Lattice constant a: theory against experiment

IrSi (P63/mmc). Calculations give 3.573 Å with r2SCAN meta-GGA. In the lab it is 3.963 Å (high-temperature, InNi2 type).

hexagonal NdH3O3. Calculations give 6.366 Å with DFT (PBEsol). Experiment gives 6.421 Å (Y(OH)3 type), 6.42 Å (Y(OH)3 type) and 6.425 Å (hexagonal).

KSb4F13 (I-4). Calculations give 9.843 Å with HSE06 hybrid DFT. In the lab it is 9.636 Å (X-ray diffraction).

zinc-blende GaAs (F-43m). Calculations give 5.667 Å with r2SCAN meta-GGA, 5.661 Å with SCAN, 5.676 Å with PBE0, 5.748 Å with DFT (PBE), 5.683 Å with HSE06 hybrid DFT, 5.704 Å with vdW-DF3-opt2, 5.662 Å with DFT (PBEsol) and 5.611 Å with DFT-LDA. In the lab it is 5.654 Å (zincblende), 5.653 Å (cubic zinc blende, XRD peak at bulk reference position), 5.653 Å (zincblende, 300 K) and 5.653 Å (cubic).

Se (Pm-3m). Calculations give 2.814 Å with r2SCAN meta-GGA and 2.828 Å with DFT (PBE). In the lab it is 2.97 Å (α'-Se cubic).

K3Fe2F7 (I4/mmm). Calculations give 4.241 Å with PBE+U. Measurements give 4.13 Å (Sr3Ti2O7 type).

RbMo3S3 (P63/m). Calculations give 9.097 Å with r2SCAN meta-GGA. In the lab it is 8.959 Å (Tl2Mo6Se6 type, powder, X-ray diffraction).

low-temperature phase MnBi. Calculations give 4.296 Å with r2SCAN meta-GGA. In the lab it is 4.27 Å (NiAs type), 4.3 Å (NiAs type), 4.33 Å (NiAs type, quenched from 400 C, nonferromagnetic) and 4.29 Å (hP4).

cubic K2TeCl6 (Fm-3m). Calculations give 10.08 Å with DFT (PBEsol). Experiment gives 10.16 Å (K2PtCl6 type (J1_1)).

Li2Pd (P6/mmm). Calculations give 4.184 Å with DFT (PBEsol). Experiment gives 4.227 Å (diffraction), 4.231 Å (powder X-ray diffraction) and 4.222 Å (diffraction).

NbRhSn (F-43m). Calculations give 6.168 Å with r2SCAN meta-GGA. Measurements give 6.132 Å (diffraction).

zircon-type PrCrO4. Calculations give 7.219 Å with DFT (PBEsol). In the lab it is 7.344 Å (diffraction) and 7.341 Å (powder X-ray diffraction).